Simulation summary

monoclinic Hf2NiGa3 [Cm, monoclinic] by r2SCAN+DMFT at 600 K with a fixed double counting, paramagnetic -> DMFT spectral gap in the paramagnetic state 0.0 eV, m*/m_DFT from DMFT 1.07, Sommerfeld coefficient γ per formula unit from DMFT 5.7 mJ/(mol K²), largest DMFT instantaneous local moment m_inst along the spin quantisation axis 1.01 μB, maximum single-axis long-lived local moment of the paramagnetic phase from DMFT 0.05 μB
hexagonal Mn2Ge [P6_3/mmc, hexagonal] by DFT (r2SCAN) -> mean atomic volume 14.4 Å^3/atom
monoclinic Rb2Te5 [C2/m, monoclinic] by r2SCAN+rVV10 -> heat of formation -0.64 eV atom⁻¹
scheelite-type ScVO4 [I41/a] by r2SCANh -> calculated energy gap 3.72 eV [expt.: ScVO4 (I41/amd): optical gap 3.49 eV (77 K, lowest band of the luminescence excitation spectrum)]
orthorhombic DyThNi4 [Pmmm, orthorhombic] by DFT (r2SCAN) -> heat of formation -0.37 eV atom⁻¹
monoclinic SnTe5 [P2/m, monoclinic] by r2SCAN+rVV10 -> bulk modulus B0 39 GPa
monoclinic Ti2VO5 [C2/c, monoclinic] by DFT (r2SCAN) (remark: the magnetic order is undecided) -> largest site-resolved magnetic moment 1.85 μB, magnetization 0.00 T, energy advantage of parallel spin alignment over the best alternative arrangement -4 meV per magnetic atom
orthorhombic Al5Sb3Te3 [Pmm2, orthorhombic] by hybrid DFT (HSE06) -> calculated minimum direct band gap 1.57 eV